DFT results

Within HSE, the (100) LaZr2Ir2 surface [I4/mmm] (6.8 Å thick film) is found to have a computed band gap of 0.00 eV.

The (100) surface of Ag2Se [Pnma] (10.5 Å film) was studied in HISS (remark: doubtful: the cells may differ in a second way, such as a distortion that only some of them made, so their differences needn't come from the stated change), where its computed band gap equals 1.48 eV. In experiments on bulk Ag2Se (P212121), the band gap is 0.07 eV (approximate).

The (10-10) surface of Cu2Si [P-62m] (4.0 Å film) was studied in r²SCAN, where its computed band gap equals 0.00 eV.

Within HISS, the (110) LiNbOsSn surface [F-43m] (8.9 Å thick film) is found to have a computed band gap of 0.00 eV.

Within BEEF-vdW, Hf8Ti4Os3Ru [I4/mmm] is found to have a computed band gap of 0.00 eV.

Within HSE, the (001) Ni2SeTe2 surface [P-1] (9.9 Å thick film) is found to have a computed band gap of 0.00 eV.

The (110) surface of Y5CuTe4 [I4/m] (20.1 Å film) was studied in GGA-PBEsol, where its computed band gap equals 0.00 eV.

the (100) MgZn2SSe2 surface [I-4m2] (6.0 Å thick film) was studied in LDA, where its computed band gap equals 1.99 eV.

Within HSE, a thin (010)-oriented layer of Hf2ZrIn3 (thickness ≈ 13 Å, indexed as {110} in the underlying tetragonal cell, Cd substituted for the outermost In) is found to have a computed band gap of 0.00 eV.

the (0001) YBiO3 surface [R-3] (4.9 Å thick film) was studied in HSE, where its computed band gap equals 2.72 eV. Measurements on YBiO3 (defective fluorite-type cubic, Fm-3m) find a smallest direct gap of 3.6 eV (film, spectroscopic ellipsometry and optical transmission).

Within LDA, the (11-20) surface of NiAgBi2 [P-3m1] (12.9 Å film) is found to have a computed band gap of 0.00 eV.

Within HSE, Al2Te5 [Cmc21] is found to have a computed band gap of 1.58 eV.

A thin (11-20)-oriented layer of PdSnSe2 (≈8-Å-thick layer, indices in the ordered crystal's lattice basis) was studied in HSE, where its computed band gap equals 0.00 eV.

the (001) Pb2PdCl6 surface [P21/c] (8.1 Å thick film) was studied in HISS+SOC, where its computed band gap equals 3.82 eV.

Within HSE, a thin (100)-oriented layer of BaCaZn (about 14 Å thick, orientation given in the ordered crystal's axes, with strontium in place of the outermost calcium) is found to have a computed band gap of 0.00 eV.

Within HSE, Hf8C4N [R-3m] is found to have a computed band gap of 0.00 eV.

Within GGA-PBEsol, the (101) BaCu2P2 surface [I4/mmm] (11.3 Å thick film) is found to have a computed band gap of 0.00 eV.

the (010) HfTa2C2 surface [Immm] (4.3 Å thick film) was studied in r2SCAN+D3(BJ)+SOC, where its computed band gap equals 0.00 eV.

the (110) B1 indium(III) arsenide surface (8.0 Å thick film) was studied in HSE, where its computed band gap equals 0.00 eV. Experimentally, bulk InAs (F-43m) has a band gap of 0.35 eV (298 K).

Within HSE06+D3(BJ), a freestanding sheet of Nb2WS6 [C2/m] (1 layer thick) is found to have a computed band gap of 0.00 eV.

the (11-20) Ru2CoNi surface [R-3m] (5.2 Å thick film) was studied in GGA-PBEsol, where its computed band gap equals 0.00 eV.

the (001) orthorhombic cesium permanganate surface (11.9 Å thick film) was studied in HSE, where its computed band gap equals 3.63 eV.

Ti3Si2 [P4/mbm] was studied in SG4, where its computed band gap equals 0.00 eV.

Within GW (G0W0 from HSE06), MgCdSSe [Pmc21] is found to have a computed band gap of 3.57 eV.

Within HISS, a thin (001)-oriented layer of Pd3AuSn (about 9 Å thick, orientation given in the ordered crystal's axes, with antimony in place of the outermost tin) is found to have a computed band gap of 0.00 eV.

Within HSE, the (10-11) Li2SrAg2P2 surface [R-3m] (7.4 Å thick film) is found to have a computed band gap of 0.85 eV.

Within r2SCAN+SOC, the (100) surface of La4InTe3 [I4/mmm] (16.0 Å film) is found to have a computed band gap of 0.00 eV.

the (110) RhAuCu2 surface [P4/mmm] (3.9 Å thick film) was studied in HSE, where its computed band gap equals 0.00 eV.

Within r2SCAN+SOC, the (11-20) MgYPt2Si2 surface [P-3m1] (10.5 Å thick film) is found to have a computed band gap of 0.00 eV.

HfTiZr2Co2Si4 [C222] was studied in HSE, where its computed band gap equals 0.00 eV.

Within HSE03, the (100) Li2BaAs2 surface [I4/mmm] (6.7 Å thick film) is found to have a computed band gap of 0.42 eV.

Within GGA-PBEsol, Ba2Pt6GaAs [R-3m] is found to have a computed band gap of 0.00 eV.